Within r²SCAN, PtThSe (P4/nmm) is found to have a magnetic moment of 0.00 μB/atom.
the Lu-Pd-Pt compound LuPd2Pt (P4/mmm, tetragonal) was studied in r²SCAN, where its density equals 14.57 g/cm³, its energy above competing phases equals -5 meV/atom, its cohesive energy equals 5.55 eV/atom and its states at Fermi level equals 0.51 per eV per atom.
Within r²SCAN, the strontium tin sulfide SrSnS3 (Pnma, orthorhombic) is found to have a theoretical Kane energy of the transition across the least direct gap of 0.03 eV.
Po2O6C (Cmc21, orthorhombic) was studied in r2SCAN+rVV10, where its volume equals 13.9 Å³/atom.
the lithium tin selenide LiSnSe2 (I41/amd, tetragonal) was studied in isotropic Eliashberg theory in r2SCAN, where its superconducting temperature by isotropic Eliashberg theory equals 3.4 K.
Within r²SCAN, the sodium rhodium silicide NaRh2Si2 (I4/mmm, tetragonal) is found to have a volume of 16.1 Å³/atom.
Within r²SCAN, the lithium strontium nitride LiSrN (P42/mmc, tetragonal) is found to have a theoretical Kane energy of the transition across the least direct gap of 0.19 eV and a theoretical height of the onset of absorption above the band gap of 0.92 eV.
NaAsSeS (Cc, monoclinic) was studied in DD-RSH-CAM with spin-orbit coupling, where its theoretical band gap equals 1.84 eV.
Within r2SCAN+rVV10, BiSbSe2S (R3m) is found to have a static dielectric constant of 84.5.
the thallium actinium telluride TlAcTe2 (R-3m, rhombohedral) was studied in r2SCAN+rVV10, where its formation energy equals -1.33 eV/atom.
Within r²SCAN, Cs3ScV2O8 (P-3m1) is found to have an electronic permittivity of 3.48, a lowest optical vibration of 34 cm⁻¹, a highest vibration at Γ, with the longitudinal shift of 943 cm⁻¹ and a width of negative permittivity between 770 and 1250 cm⁻¹ of 52 cm⁻¹.
LiIBr2 (P42/m, tetragonal) was studied in r2SCAN+D4, where its electron effective mass equals 0.81 m_e.
the sodium gold sulfide NaAuS (Cmcm, orthorhombic) (element: Na) was studied in r2SCAN+rVV10, where its lowest frequency by r2SCAN with dispersion forces among the optical phonons at the zone's centre and the waves that double the cell equals 24 cm⁻¹.
PbSb2S4 (R-3m) was studied in r2SCAN+rVV10, where its volume equals 24.8 Å³/atom.
the barium palladium germanide BaPdGe3 (I4mm, tetragonal) was studied in r²SCAN, where its volume equals 21.8 Å³/atom.
Rb2InAlAs4 (P42/m) was studied in r2SCAN+rVV10, where its field gradient Vzz at As equals 24.51 10²¹ V/m², its asymmetry η of the gradient at As equals 0.37, its quadrupole resonance frequency of ⁷⁵As equals 94.3 MHz and its quadrupole coupling of ⁷⁵As equals 184.34 MHz.
Within an independent-particle absorption spectrum (r2SCAN, shifted to HSE06's gap), the barium cadmium oxide BaCdO2 (Cmcm, orthorhombic) is found to have an electronic permittivity by independent particles of 3.85, a long-wave birefringence by independent particles of 0.132, a long-wave refractive index by independent particles of 1.96, a spread of the onset of absorption between polarisations of 0.96 eV and a theoretical height of the onset of absorption above the band gap of 0.80 eV.
Within r2SCAN+rVV10, Si3B4O12 (I-43d, cubic) is found to have a formation energy of -2.76 eV/atom.
Within r²SCAN, ReGa2Ge (P42/mnm) is found to have a density of 9.02 g/cm³, an energy above competing phases of 24 meV/atom and a cohesive energy of 4.36 eV/atom.
the sodium lead bismuth telluride NaPb2BiTe4 (P1, triclinic) was studied in r2SCAN+rVV10, where its volume equals 33.5 Å³/atom.
the lithium lutetium oxide LiLuO2 (Pnma, orthorhombic) (temperature: 300) was studied in Boltzmann equation in PET-MAD, on a structure that the potential relaxed and DFT didn't, where its mean lattice thermal conductivity at 300 K by the Boltzmann equation in a learned potential equals 6.71 W/(m K), its lattice thermal conductivity in its best direction at 300 K by the Boltzmann equation in a learned potential equals 9.02 W/(m K), its lattice thermal conductivity in its worst direction at 300 K by the Boltzmann equation in a learned potential equals 5.42 W/(m K), its ratio of the best direction's lattice thermal conductivity to the worst's at 300 K by the Boltzmann equation in a learned potential equals 1.67, its mean lattice thermal conductivity with one isotope of each element at 300 K by the Boltzmann equation in a learned potential equals 6.73 W/(m K) and its mean width of the phonons, as a share of their frequency, at 300 K by the Boltzmann equation in a learned potential equals 2.8 %.
Within r2SCAN+rVV10, averaged at 300 K, Mo2SBr2 (Cmcm, orthorhombic) is found to have a mean hole mass of 0.67 mₑ.
KSiBO4 (F-43m, cubic) (temperature: 300) was studied in PET-MAD, anharmonic (SCPH), on a structure that the potential relaxed and DFT didn't, where its lowest static frequency in the superlattice at 300 K by SCPH in a learned potential equals -60 cm⁻¹, its static frequency of the softest mode that doubles the cell at 300 K by SCPH in a learned potential equals -59 cm⁻¹, its anharmonicity σ at 300 K by SCPH in a learned potential equals 0.26 and its temperature from which it is stable by SCPH in a learned potential equals 790 K.
the calcium cadmium phosphide CaCd2P2 (P-3m1, trigonal) was studied in r2SCAN, of the electrons alone, at long wavelengths, where its birefringence equals 0.054 and its refractive index equals 3.140.
Within r²SCAN, CsK2As6P5 (P1) is found to have a formation energy of -0.34 eV/atom.
WSF4 (I4mm, tetragonal) was studied in HSE, where its theoretical band gap equals 4.66 eV.
the sodium bismuth sulfide NaBi5S8 (C2/m, monoclinic) was studied in r2SCAN, of the electrons alone, at long wavelengths, where its birefringence equals 0.635 and its refractive index equals 3.319.
Cs3InP2 (Ibam) was studied in HSE, where its theoretical least direct gap equals 1.46 eV.
Within r2SCAN+rVV10, for the best-conducting or the mean polarisation, the Rb-Au compound Rb3Au4 (R-3m, rhombohedral) is found to have an energy of the lowest plasmon for the best-conducting or the mean polarisation of 1.40 eV.
Within vdW-DF-cx, B1 KBr is found to have a volume of 36.0 Å³/atom. When it is measured, the volume is 35.69 Å³/atom (diffraction).
the lanthanum zinc bromide La3ZnBr3 (Pm-3m, cubic) was studied in r²SCAN, where its density equals 5.20 g/cm³, its energy above competing phases equals -41 meV/atom, its cohesive energy equals 3.95 eV/atom and its states at Fermi level equals 0.24 per eV per atom.
PtSiS (Pbca, orthorhombic) was studied in r²SCAN, where its formation energy equals -0.82 eV/atom.